DFT results

At the ωB97X-D3(BJ) level, gaseous NbI3 (name: niobium triiodide) shows a shortest Nb-I distance (center to ligand) of 2.587 Å, a longest Nb-I distance (center to ligand) of 2.602 Å, a smallest I-Nb-I angle of 113 degrees and a largest I-Nb-I angle of 124 degrees.
At the HSE06 ΔSCF on r2SCAN+rVV10 geometries level, a C atom (in C2H5; bonded to 3 H and C) of reacted AlEt3 (split into C4H10Al (on O) and C2H5 (on Ga)) on bare amorphous InGaZnO4 (coverage 0.86 per nm²) (remark: its lab check passed, but had no case like this; one small patch, and a learned potential made the glass; other products may be lower) shows a core-level C 1s binding energy (from the vacuum level of the adsorbate-free surface, calibrated to one measured line) of 290.67 eV.
According to r2SCAN+rVV10, a C atom (bonded to H, C and S, and to Rh of the surface; one of 2 alike) of intact adsorbed thiophene on bare Rh(111) (coverage 1.01 per nm²) (remark: at best metastable, as a reacted form is lower) has a bond length C-H of 1.08 Å, a bond length C-C of 1.43 Å, a bond length C-S of 1.80 Å, a bond length C-Rh (to the surface) of 2.08 Å and a height above the adsorbate-free surface's top heavy atom of 2.2 Å.
At the transition-state theory on ωB97M-V//PBE0-D3(BJ) level, the gas-phase reaction RuCp2 + H2O → RuCp(OH) + CpH (remark: not checked against measurements; the saddle lies below the separated products; the barrier from the reactants' complex may be much higher) shows a log10 of the rate per molecule in s⁻¹ under 100 Pa of the co-reactant (200 °C) of -21.1, a log10 of the rate per molecule in s⁻¹ under 100 Pa of the co-reactant (300 °C) of -16.8 and a log10 of the rate per molecule in s⁻¹ under 100 Pa of the co-reactant (400 °C) of -13.7.
At the r2SCAN+rVV10 level, rs-GaN with 50 cation% Lu (stress-free, Ga<sub>24</sub>Lu<sub>24</sub>N<sub>48</sub> SQS supercell, one configuration) shows a mean Bader charge of Ga of 1.61 e, a mean Bader charge of Lu of 1.97 e and a mean Bader charge of N of -1.79 e.
According to DFT-r2SCAN, the 13 O atoms (those within 4 Å of the defect) at an O vacancy (charge 0; the missing O was bonded to 4 In; nearest metals In at 2.0 Å, In at 2.0 Å, In at 2.4 Å, In at 2.7 Å and In at 4.0 Å) in In<sub>2</sub>O<sub>3</sub> in the amorphous state (remark: not checked against measurements; a learned potential made the glass; it may ionize in a larger cell) has a mean initial-state O 1s binding-energy shift (relative to the same atoms without the defect) of 0.04 eV.
According to optB88-vdW//rev-vdW-DF2, CoF adsorbed on Co(0001) (remark: the same calculation in rev-vdW-DF2 missed its lab check) has a formation energy (against Co(s), HF(g) and H2(g)) of 0.07 eV.
At the DFT (LDA) level, wurtzite AlN with Mg on 16.7% of the cation sites and Ti on 16.7% of the cation sites ((0001) film at -1% biaxial strain, one quasi-random Al32Mg8Ti8N48 cell) (remark: the same calculation in r2SCAN+rVV10 missed its lab check) shows an optical permittivity perpendicular to c of 5.33 and an optical permittivity along c of 5.70.
According to r2SCAN+rVV10, wurtzite-structure AlN with 8.33% of its cation sites occupied by La (zero stress, single Al<sub>44</sub>La<sub>4</sub>N<sub>48</sub> SQS, homogeneous polarization switching via the nonpolar h-BN-like phase) (remark: not checked against measurements) has a switching barrier of 274.6 meV per formula unit, an energy of the reversed state relative to the start, with the dopants left in place of 1.0 meV per formula unit and a spontaneous polarization (half the charge switched along c) of 127.3 μC/cm².
According to rev-vdW-DF2, the bimolecular surface step from Al(CH<sub>3</sub>CH(CH<sub>2</sub>)CH<sub>3</sub>)2* + TaF<sub>5</sub>* to Al(CH<sub>3</sub>CH(CH<sub>2</sub>)CH<sub>3</sub>)2F* + TaF<sub>4</sub>* on Al<sub>3</sub>Ta(110) terminated by Al atoms (remark: this method puts whole depositions too far uphill) has a reaction energy (each species adsorbed separately) of -0.81 eV.
Experimentally, Cu2LiGe (Fm-3m) has a = 5.892 Å (diffraction). At the DFT-PBEsol level, Cu<sub>2</sub>LiGe (space group Fm-3m) shows a lattice constant a of 5.8055 Å.
According to r2SCAN+rVV10//rev-vdW-DF2, the reaction SiHOCH(CH3)2* → CH3CH(CH3)O* + SiH* on Si-terminated C54-TiSi2(111) (remark: the same calculation in rev-vdW-DF2 missed its lab check) has an activation barrier from the adsorbed reactant of 0.72 eV.
At the optB88-vdW//rev-vdW-DF2 level, the elementary step CH<sub>2</sub>C* + * → CH<sub>2</sub>* + C* on Ru(0001) (remark: not checked against measurements) shows a reaction energy (each species adsorbed separately) of 0.28 eV.
According to DFT-HSE06, wurtzite Al0.75Sc0.25N with Be on 8.33% of the cation sites and O on 8.33% of the anion sites (stress-free, one quasi-random Al32Sc12Be4N44O4 cell, single domain) (remark: not checked against measurements) has an elastic constant C11 of 301 GPa, an elastic constant C12 of 130 GPa, an elastic constant C13 of 119 GPa, an elastic constant C33 of 231 GPa and an elastic constant C44 of 103 GPa.
At the RPBE//rev-vdW-DF2 level, the reaction Mo(N(CH3)2)4* + H* → Mo(N(CH3)2)3* + HN(CH3)2* on Mo(110) precovered with 11.4 H per nm² (1.75 nm² cell) shows an activation barrier from the separately adsorbed reactants of 1.66 eV.
At the RPBE at r2SCAN's lattice level, a nearest-neighbor As<sub>Te</sub>–H<sub>i</sub> pair in zinc-blende CdTe (space group F-43m) (charge 0, C3v symmetry, local vibrational mode: the 3rd highest of 3, mostly of atoms other than the defect's H, 2-fold degenerate) shows a harmonic wavenumber (64-site cell, one k-point) of 200 cm-1.
At the ωB97X-D3(BJ) level, gaseous Si(OH)2 (name: dihydroxosilicon) shows a Hirshfeld charge on the Si atom of 0.29 e, a least positive Hirshfeld charge on one hydroxo ligand of -0.15 e and a most positive Hirshfeld charge on one hydroxo ligand of -0.14 e.
At the RPBE//r2SCAN+rVV10 level, the reaction Mg* + 2 Cl* + THF(g) → Mg vacancy + MgCl2(THF)(g) at a top Mg atom (originally bonded to 5 Cl) on MgCl2(10-14) (1.56 nm² cell) (remark: not checked against measurements) shows an overall reaction energy per atom removed of 1.03 eV.
According to PBEsol on rescaled r2SCAN geometries, a free-standing 1.91 nm diameter [001] nanowire of CuAl2 (space group I4/mcm) (96 atoms per repeat, as Al64Cu32, 300 K, current along the wire) (remark: not checked against measurements; the k-mesh may miscount a channel) has a ballistic conductance (Fermi level shifted by -0.2 eV) of 20.5 G₀, a ballistic conductance (Fermi level shifted by -0.1 eV) of 23.7 G₀, a ballistic conductance (Fermi level shifted by +0.1 eV) of 27.5 G₀ and a ballistic conductance (Fermi level shifted by +0.2 eV) of 27.3 G₀.
According to r2SCAN-D4//ωB97X-D3(BJ), the gas-phase dissociative electron attachment e⁻ + TiCl4(SMe2) → TiCl3(SMe2) + Cl⁻ (remark: not checked against measurements) has a thermochemical threshold energy at 0 K of 0.03 eV.
At the ωB97M-V/SMD//B3LYP-D4 with 12 explicit outer waters level, the aqueous species Zn(CH<sub>4</sub>N<sub>2</sub>S)(H<sub>2</sub>O)<sub>5</sub>²⁺ (octahedral, singlet, ligand bound by 1 S; ligand, in any protonation state: thiourea) shows a total intrinsic atomic orbital charge on the outer waters of 0.48 e.
According to ωB97M-V//ωB97X-D3(BJ), gaseous GaH2(NHMe) (name: dihydrido(methylamido)gallium) (remark: not checked against measurements; the ion is at best metastable) has an adiabatic electron affinity of -0.16 eV and an anion vertical detachment energy of 0.61 eV.
At the optB88-vdW//rev-vdW-DF2 level, CH<sub>3</sub>CH(CH<sub>3</sub>)NC(CH<sub>3</sub>)NC(CH<sub>2</sub>)CH<sub>3</sub>* → CH<sub>3</sub>CH(CH<sub>3</sub>)NC(CH<sub>3</sub>)NC(CH)CH<sub>3</sub>* + H* on Al/Ni-terminated NiAl(110) (remark: the same calculation in rev-vdW-DF2 missed its lab check) shows an activation barrier from the adsorbed reactant of 0.78 eV.
At the rev-vdW-DF2 level, an adlayer of atomic Si on Si-terminated PtSi(011) (axes b < a < c) (periodic surface cell of 1.58 square nanometres) (remark: at best metastable in rev-vdW-DF2; lies above a mixture of thinner and denser layers in rev-vdW-DF2) shows a work function (15.2 per nm²) of 4.68 eV and a mean Bader charge per adsorbate (15.2 per nm²) of 0.14 e.
At the r2SCAN + spin-orbit coupling + Boltzmann transport with a constant mean free path level, Mg<sub>4</sub>BaSi<sub>3</sub> (space group P4/mmm) (r2SCAN-optimized geometry) (remark: the same calculation in r2SCAN missed its lab check) shows an ordinary weak-field Hall coefficient at 295 K (negative if electron-like) (field along a) of 107 ×10⁻¹⁰ m³/C, an ordinary weak-field Hall coefficient at 295 K (negative if electron-like) (field along c) of -27.8 ×10⁻¹⁰ m³/C and an ordinary weak-field Hall coefficient at 295 K (negative if electron-like) (averaged over directions) of 62.1 ×10⁻¹⁰ m³/C.
At the DFT-PBEsol level, an individual Co adatom on Cu(111) at +3% (tensile) in-plane biaxial strain (remark: the same calculation in r2SCAN+rVV10 missed its lab check on metal adatoms) shows an adsorption energy from the free atom (negative if bound) of -3.305 eV.
According to DFT-r2SCAN, a Zn atom (bonded to 4 O; 2.39 Å from the defect) at interstitial H (charge +1; as a hydroxyl; nearest metals Zn at 2.4 Å, Zn at 2.4 Å, In at 2.5 Å, Zn at 2.8 Å and In at 2.9 Å) in amorphous In-Ga-Zn oxide (In:Ga:Zn = 5:1:6) (remark: such values missed their lab check; a learned potential made the glass) has a quadrupole coupling C_Q of ⁶⁷Zn of 13.8 MHz and a field-gradient asymmetry η of 0.54.
At the HISS level, N on O's site in amorphous In-Ga-Zn oxide (In:Ga:Zn = 1:3:2) (at an O site originally bonded to Ga at 1.89 Å, Zn at 1.99 Å, Zn at 1.99 Å, Zn at 2.00 Å) (remark: a learned potential made the glass; not checked against measurements, and a related check on crystals missed; one site in one model) shows a transition level below conduction band (+1/-1) of 1.34 eV and a transition level above valence band (+1/-1) of 2.34 eV.
According to ωB97M-V/SMD//B3LYP-D4 with no outer waters, the aqueous conversion of [Co(NO3)(H2O)5]²⁺ (octahedral, singlet, ligand bound by 1 O) to [Co(NO3)(H2O)5]²⁺ (pentagonal bipyramidal, quintet, ligand bound by 2 O) (ligand, in any protonation state: nitrate) (remark: not checked against measurements) has a standard Gibbs energy change at 25 °C of 46.4 kJ/mol.
At the r2SCAN+rVV10 level, a polar tetragonal (P4mm) BaTiO<sub>3</sub>(001) slab between the (001) faces of two short-circuited silver electrodes (16 cation planes thick, ending in TiO2 below and BaO above, fcc Ag strained to fit the film, abrupt single-domain model, polarized toward the top interface, planes counted from the interface that the polarization points away from) (remark: not checked against measurements) shows an out-of-plane polar cation-anion offset in cation plane 1 of 0.17 Å, an out-of-plane polar cation-anion offset in cation plane 2 of 0.09 Å, an out-of-plane polar cation-anion offset in cation plane 3 of 0.16 Å, an out-of-plane polar cation-anion offset in cation plane 4 of 0.13 Å, an out-of-plane polar cation-anion offset in cation plane 5 of 0.15 Å and an out-of-plane polar cation-anion offset in cation plane 6 of 0.12 Å.
According to B3LYP-D4/C-PCM, the first intermediate in the aqueous cleavage of the Si-O bond of SiF2-O in the ring SiF2O(SiH2O)4 (a cluster model of SiO2) by HF with H3O⁺ (3 further explicit waters, etchant at 1 mol/L, its parts already together, associative path; at this point: adduct) has a Si-O distance (bond to the leaving group) of 1.684 Å.
At the harmonic transition-state theory on RPBE//rev-vdW-DF2 level, the elementary step NH<sub>3</sub>* + O* → NH<sub>2</sub>* + OH* on N/Ti-terminated TiN(100) (remark: a lower minimum lies just before the saddle; no saddle was found on the path) shows a log10 of the forward rate constant in s⁻¹ (200 °C, per site at unit coverages) of 11.0, a log10 of the forward rate constant in s⁻¹ (300 °C, per site at unit coverages) of 11.2 and a log10 of the forward rate constant in s⁻¹ (400 °C, per site at unit coverages) of 11.5.